DFT results

Q: What does DFT-r2SCAN give for KSrNb2O6 (Fm-3m)?
A: The density is 5.24 g/cm³, the energy above competing phases is 7 meV/atom, the cohesive energy is 6.23 eV/atom and the states at Fermi level is 0.18 per eV per atom.

Q: What does DFT-HSE06 give for wurtzite beryllium monosulfide (#186)?
A: The calculated band gap is 4.63 eV.
Experimentally, BeS (F-43m) has a band gap of 5.5 eV.

Q: What does DFT-PBEsol give for Li3Ca4IrN4 (#65)?
A: The density is 3.86 g/cm³ and the states at Fermi level is 0.07 per eV per atom.

Q: What does r²SCAN+D4 give for AgAuTe (#63)?
A: The volume is 26.0 Å³/atom.

Task: estimate the r²SCAN+rVV10 result for CsSiTe3 (Cc).
Answer: net moment 0.00 μB/atom

Q: What does r²SCAN+rVV10 give for Cs2Hf2O5 (#12)?
A: The net moment is 0.00 μB/atom.

Task: estimate the r²SCAN+rVV10, from the Fermi surface result for 1T-MoS2 (P-3m1).
Answer: mean plasma frequency 3.31 eV

Q: What does r²SCAN+rVV10 with independent particles and HSE06's gap give for ordered AuBr0.5Cl0.5 (#51) (gap: HSE06, wavelength: 589, thickness: 500)?
A: The electronic permittivity by independent particles is 5.53.

Task: estimate the DFT-PBEsol result for LiNi2Ga3 (P-3m1).
Answer: mean linear thermal expansion at 300 K in the full quasi-harmonic approximation by PBEsol 21.8 10⁻⁶/K, share of the other modes' expansion at 300 K that stiffening modes cancel, by PBEsol 0.0 % and product of the bulk modulus at 0 K and the squared mean linear expansion at 300 K by PBEsol 44.0 J/(m³ K²)

Task: estimate the r²SCAN with independent particles and HSE06's gap, at 589 nm result for Hg3BO3 (#167).
Answer: birefringence at 589 nm, if that lies below the direct gap 0.444 and refractive index at 589 nm, if that lies below the direct gap 2.27

Task: estimate the DFT-r2SCAN result for Ni3HgGaS2 (#166) (remark: the magnetic order is undecided).
Answer: largest atomic moment 0.23 μB, magnetisation 0.00 T, size of the spin polarisation at Fermi level 0.0 % and lead of parallel spins over the best other order -4 meV per magnetic atom

Q: What does DFT-r2SCAN give for monoclinic indium digermanate?
A: The hole mass in the heaviest direction is 7.30 mₑ, the holes' distance to the next band at their edge is 0.38 eV, the electrons' least distance to the next band, among the states near their edge is 4.44 eV, the holes' least distance to the next band, among the states near their edge is 0.02 eV, the distance from the electrons' edge to the other spin's is 0.00 eV and the distance from the holes' edge to the other spin's is 0.00 eV.

Task: estimate the DFT-PBE result for Ta2Co2Si (#71).
Answer: energy of formation -0.44 eV/atom

Q: What does r²SCAN+rVV10 give for CaNbOCl5 (P1)?
A: The density is 2.83 g/cm³, the energy above competing phases is 78 meV/atom and the cohesive energy is 4.51 eV/atom.

Task: estimate the DFT-r2SCAN result for pyrite-type silicon diphosphide (#205).
Answer: volume 15.6 Å³/atom
Experiment gives it a volume of 15.28 Å³/atom (diffraction).

Task: estimate the r²SCAN+rVV10 result for CaBr2 (calcium dibromide) (#60).
Answer: net moment 0.00 μB/atom